Task: estimate the HSE06 result for orthorhombic strontium hafnate (space group Pnma).
Answer: theoretical energy gap 5.87 eV
As measured, SrHfO3 (Pnma) has a band gap of 6.1 eV (film, spectroscopic ellipsometry).

Task: estimate the r2SCAN result for Zr4BN3 (space group Pm-3m).
Answer: line resistivity at 8 nm linewidth and 300 K (square cross-section, r2SCAN with any spin-orbit coupling correction) 34.9 μΩ cm, Drude relaxation time at 300 K (r2SCAN, with any spin-orbit correction) 7.3 fs, Ziman resistivity ρe-ph at T = 77 K (r²SCAN plus SOC correction, if any) 2.11 μΩ cm, unscreened free-carrier plasma energy (r2SCAN meta-GGA, any SOC correction included) 5.38 eV, phonon-limited TCR at 300 K (r2SCAN, including any SOC correction) 0.441 % per K and ratio of the largest to the smallest principal resistivity 1.00

Task: estimate the r2SCAN+U result for KGe2V3O9 (space group P63/mmc).
Answer: shear modulus 51 GPa and Young's modulus 132 GPa

Q: What does r2SCAN, for the best-conducting or the mean polarisation give for Ga7Cu2Ru (space group P4/mnc) (remark: above a zero of ε1 at 1.23 eV that is too damped to count)?
A: The lowest plasmon energy ħω_p (highest-conductivity or averaged polarization) is 14.98 eV.

Task: estimate the r2SCAN+rVV10 result for Al3La4O10 (space group I4/mmm).
Answer: magnetic moment per atom 0.00 μB per atom

Q: What does r2SCAN give for Pt2ThLi4 (space group P4_2/mnm)?
A: The magnetic moment per atom is 0.00 μB per atom.

Task: estimate the r2SCAN result for a (21-31)-oriented Mn3V3Si2 surface (space group R32).
Answer: surface energy per unit area 2.27 J/m²

Task: estimate the r2SCAN result for Bi2Au2Ba (space group P2_1/m).
Answer: volume per atom 28.9 A^3/atom